{"formula": "Ag₂Co₃Cu₃", "sg": "P3m1", "xc": "HSE", "enthalpy of formation [eV per atom]": 0.09}
{"formula": "NbO₄Y", "sg": "P2/c", "case": "uniaxially strained by +1.2% along [100]", "xc": "HSE", "computed direct band gap [eV]": 5.426, "E(ε) − E(0) [meV/atom]": 1.358, "uniaxial stress (tension positive) [GPa]": 3.005, "experiment": "NbO4Y (C2/c): optical gap 4.4 eV (at an unstated temperature, from Tauc plots of transmittance, on a single crystal)"}
{"formula": "YCuGe", "sg": "P63mc", "case": "on the lattice of YAuGe", "xc": "LDA (VWN)", "N(E) within ~0.2 eV of E_F [states/eV per atom]": 0.167}
{"formula": "zinc-blende BP", "case": "(111)-plane biaxial strain: -2.4%", "xc": "DD-RSH-CAM", "computed direct band gap [eV]": 3.993, "experiment": "BP (F-43m): smallest direct gap 4.25 eV (film, photo- and electroreflectance)"}
{"formula": "Ga₃PdSr", "sg": "I4mm", "xc": "r2SCAN-L", "N(E) within ~0.2 eV of E_F [states/eV per atom]": 0.413}
{"formula": "Ca₂CdO₆S", "sg": "R3̄", "xc": "r²SCAN", "remark": "without LO-TO splitting", "top zone-centre optical mode [cm⁻¹]": 764}
{"formula": "Li₂Sr", "sg": "P6/mmm", "xc": "r²SCAN", "N(E) within ~0.2 eV of E_F [states/eV per atom]": 0.670, "⟨v_F⟩ [10⁵ m/s]": 5.908, "direction-averaged Drude plasma frequency [eV]": 4.769, "bare in-plane plasma frequency ω_p,ab [eV]": 5.042, "c-axis unscreened plasma energy [eV]": 4.171, "⟨ρλ⟩ (orientational average) [10⁻¹⁶ Ω m²]": 15.01}
{"formula": "Hf₂N", "sg": "Pnnm", "xc": "GGA-PBEsol", "average volume per atom [Å³ per atom]": 15.0}
{"formula": "AgAu₂Ru", "sg": "I4̄m2", "xc": "HSE", "C13 [GPa]": 124.7, "C33 [GPa]": 164.5, "C44 [GPa]": 61.07, "largest local spin magnetic moment μ_spin [Bohr magnetons]": 2.433, "VRH Poisson's ratio": 0.395, "longitudinal wave speed c_L in a polycrystal [km/s]": 3.503}
{"formula": "NiSn2", "sg": "Fm-3m", "xc": "SCAN", "average volume per atom [Å³ per atom]": 19.8}
{"formula": "Bi₄SeTe₅", "sg": "C2/m", "xc": "rVV10", "remark": "doubtful: the gap is so narrow that the bands may be crossed or inverted", "computed bandgap energy [eV]": 0.10}
{"formula": "HfO₆SnSr₂", "sg": "C2/m", "xc": "MACE-MPA-0 (machine-learned potential)", "B_0 [GPa]": 150}